Li2FeSiO4 (space group Pmn21) | r²SCAN+U | largest longitudinal piezoelectric strain coefficient 11.1 pC/N | largest longitudinal piezoelectric stress coefficient 1.11 C/m² | largest transverse coefficient e31,f of a clamped film 1.07 C/m² | hydrostatic piezoelectric coefficient 2.3 pC/N | least principal strain coefficient in a field along the polar axis -4.9 pC/N | largest piezoelectric shear coefficient 14.2 pC/N
Hg2GeS4 (space group I-42m) | HSE06 hybrid DFT | volume 25.7 Å³/atom
ordered Hf0.5Zr0.5N (space group P4/mmm) | r2SCAN meta-GGA | logarithmic mean energy of the phonons that couple in r2SCAN 26.0 meV | London penetration depth without defects in r2SCAN 30 nm | coherence length without defects in r2SCAN 56 nm | spread of the superconducting gap over the Fermi surface in r2SCAN 49 % | product of λ and the phonons' mean square energy in r2SCAN 1212 meV²
ordered Mg0.8Zn0.2Se (space group Cmc2_1) | G0W0 with spin-orbit coupling | calculated band gap 4.02 eV
Ba2YAg5S6 (space group C2/m) | r2SCAN meta-GGA | density 5.58 g/cm³ | energy above competing phases -11 meV/atom | cohesive energy 4.12 eV/atom
yavapaiite-type BaGe(PO4)2 (space group C2/m) | a calculation of effective masses (r²SCAN on HSE06's structure, without spin-orbit coupling) | distance from the electrons' edge to the other spin's 0.00 eV | electrons' distance to the next band at their edge 1.60 eV | holes' least distance to the next band, among the states near their edge 0.09 eV | hole mass in the lightest direction 1.28 mₑ | hole mass in the heaviest direction 20.88 mₑ | distance from the holes' edge to the other spin's 0.00 eV
InNb3O9 (space group P2_1/m) | r2SCAN meta-GGA | magnetic moment 0.00 μB/atom
BeSnAsP (space group Cc) | r2SCAN meta-GGA | lattice thermal conductivity along a at 300 K by the Boltzmann equation in r2SCAN 27.52 W/(m K) | lattice thermal conductivity along b at 300 K by the Boltzmann equation in r2SCAN 28.23 W/(m K) | lattice thermal conductivity along c at 300 K by the Boltzmann equation in r2SCAN 26.99 W/(m K) | free path beyond which half of the heat is carried at 300 K by the Boltzmann equation in r2SCAN 453.4 nm | mean lattice thermal conductivity with one isotope of each element at 300 K by the Boltzmann equation in r2SCAN 29.93 W/(m K) | share of the heat-carrying phonons' scattering that is by four-phonon collisions at 300 K by the Boltzmann equation in r2SCAN 5.7 %
CuZn2AlSe4 (space group I-42m) | HSE06 hybrid DFT | calculated band gap 2.19 eV
Ho3IrB7 (space group Cmcm) | r2SCAN meta-GGA | density 10.00 g/cm³ | energy above competing phases 35 meV/atom | states at Fermi level 0.20 per eV per atom
CoSn(BO3)2 (space group R-3) | PBEsol+DMFT at 600 K with no U on the anions, paramagnetic, at long wavelengths | long-wave refractive index by DMFT 1.927
SbS (space group C2/m), start: HSE06 | G₀W₀@HSE06 with spin-orbit coupling | margin of the class by G0W0 0.07 eV | inversion energy by G0W0 (negative if inverted) -0.98 eV
strontium pyrotantalate (space group Cmcm) | HSE06 hybrid DFT | electronic permittivity 3.89 | lowest optical vibration at Γ 25 cm⁻¹ | highest vibration at Γ, with the longitudinal shift 891 cm⁻¹
BaCu2GeS4 (space group P3_121) | HSE06 hybrid DFT | calculated least direct gap 2.39 eV [experiment: band gap 2.49 eV (UV-vis diffuse reflectance)]
ZrMn6Ge6 (space group P6/mmm) | r2SCAN meta-GGA | formation energy -0.28 eV/atom
MgHg2ZnSe4 (space group I-4), temperature: 300 | HSE06 hybrid DFT | lattice thermal conductivity in its best direction at 300 K by the Boltzmann equation in HSE06 1.36 W/(m K) | mean lattice thermal conductivity with one isotope of each element at 300 K by the Boltzmann equation in HSE06 1.33 W/(m K) | share of the heat-carrying phonons' scattering that is by four-phonon collisions at 300 K by the Boltzmann equation in HSE06 29.9 % | free path beyond which half of the heat is carried at 300 K by the Boltzmann equation in HSE06 82.4 nm | lattice thermal conductivity along a at 300 K by the Boltzmann equation in HSE06 1.29 W/(m K) | lattice thermal conductivity along b at 300 K by the Boltzmann equation in HSE06 1.29 W/(m K)
Ta3Pd2 (space group I4/mmm) | r²SCAN+rVV10 | plasma frequency along a 5.52 eV | plasma frequency along b 5.52 eV | plasma frequency along c 3.14 eV | highest plasma frequency of any direction 5.52 eV
LiCaPb (space group P-6m2) | the bands' velocities (r²SCAN, with PBEsol's spin-orbit correction) | plasma energy in r2SCAN, with any correction for spin-orbit coupling 2.15 eV
BaLaSmCuO5 (space group Cmmm), temperature: 300 | Boltzmann equation in the hybrid HSE06 (remark: without scattering by spins) | mean lattice thermal conductivity at 300 K by the Boltzmann equation in HSE06 2.56 W/(m K) | lattice thermal conductivity in its worst direction at 300 K by the Boltzmann equation in HSE06 2.30 W/(m K) | ratio of the best direction's lattice thermal conductivity to the worst's at 300 K by the Boltzmann equation in HSE06 1.28
Na3CuTe2 (space group Pnma) | r²SCAN's bands fitted to HSE06's (with spin-orbit coupling) | band gap of the bands used, in HSE06 with spin-orbit coupling 1.60 eV
AgCdInS3 (space group Cm) | r²SCAN+rVV10 | bulk modulus 62 GPa
SrCaCu(PO4)2 (space group P-1) | r²SCAN+U | largest atomic moment 0.70 μB | magnetisation 0.00 T | lead of parallel spins over the best other order -1 meV per magnetic atom
Na6GaNb3Si6O24 (space group P1) | r2SCAN meta-GGA | highest vibration at Γ, without the longitudinal shift 1130 cm⁻¹ | strongest Raman line between 700 and 1400 cm⁻¹ 1130 cm⁻¹ | scattering efficiency of the strongest Raman line between 700 and 1400 cm⁻¹ 61.6 10⁻⁹ per cm and steradian | share of the strongest Raman line between 700 and 1400 cm⁻¹ in the spectrum's area 13 % | scattering efficiency of all the Raman lines between 700 and 1400 cm⁻¹, longitudinal ones aside 209.1 10⁻⁹ per cm and steradian
PdTeSe (space group P3m1) | the bands' velocities (r²SCAN, with PBEsol's spin-orbit correction) | plasma energy in r2SCAN, with any correction for spin-orbit coupling 4.55 eV